First-principles data

Formula; Space group; System; Functional; Remark; Result; expt.
Be3HgS3Se; Pmm2, no. 25; -; PBEsol; -; "transverse speed of sound in a polycrystal 2.976 km/s; elastic Debye temperature 381.8 K"; -
PdS; P63/mmc, no. 194; (0001) in-plane biaxial strain of +2%; PBEsol; -; volume 16.0 Å³ per atom; unstrained PdS (P42/m): volume 17.07 Å³/atom (diffraction)
PbSrTe2; P4/mmm, no. 123; -; PBEsol; -; bulk modulus 40 GPa; -
FeNi3; P63/mmc, no. 194; -; LDA; -; "density of states within about 0.2 eV of the Fermi level 0.834 states/eV per atom; spin polarisation near the Fermi level -59.11 %; largest spin moment on one atom 2.606 μB; energy relative to the Pm-3m structure 1.21 meV/atom"; FeNi3 (Cu3Au type, Pm-3m): ordered moment 2.99 μB (for Fe, ordered state)
TiAgCa4N2; Amm2, no. 38; -; r2SCAN; -; "density 3.273 g/cm³; mean distance to the nearest neighbour 2.462 Å; lattice constant a 4.934 Å; lattice constant b 3.472 Å; lattice constant c 20.38 Å; mean distance from the Ti site to its 2 nearest neighbours 2.720 Å"; -
ZrPo; P63/mmc; -; r2SCAN; -; bulk modulus 82 GPa; -
Ni4PdCo; C2/m, no. 12; uniaxial strain ε = -3% along [100]; PET-OMat-S (machine-learned potential); -; "energy relative to the unstrained cell 4.440 meV/atom; uniaxial stress, positive in tension -3.898 GPa"; -
MoZr3C4; R-3m, no. 166; -; r2SCAN; -; energy of formation -0.80 eV per atom; -
Co3VB2; P6/mmm, no. 191; -; OFR2; -; calculated band gap 0.00 eV; -
K2N2Cl; C2/m; -; PET-OMAD-S (machine-learned potential); -; bulk modulus 18 GPa; -
CuMg2; Fm-3m, no. 225; -; HSE06; -; "density of states within about 0.2 eV of the Fermi level 0.390 states/eV per atom; mean Fermi velocity 11.66 10⁵ m/s"; -
C5H4N2O3Te2; P-1; at 2 GPa; rVV10; -; calculated band gap 1.08 eV; -
Ba2AsVN4; P4mm, no. 99; -; LDA; -; density of states within about 0.2 eV of the Fermi level 0.181 states/eV per atom; -
gamma-MgH2; Pbcn; -0.8% uniaxial strain along [010]; PBEsol; -; volume 9.8 Å³ per atom; unstrained MgH2 (P42/mnm): volume 10.27 Å³/atom (diffraction)
Li5La; F-43m, no. 216; -; optB86b-vdW; doubtful: it includes the strain energy of another functional's geometry; energy of formation 0.09 eV per atom; -
Ga2In2BAs5; Cm, no. 8; uniaxial strain ε = +1% along [100]; HSE06; -; calculated band gap 0.84 eV; -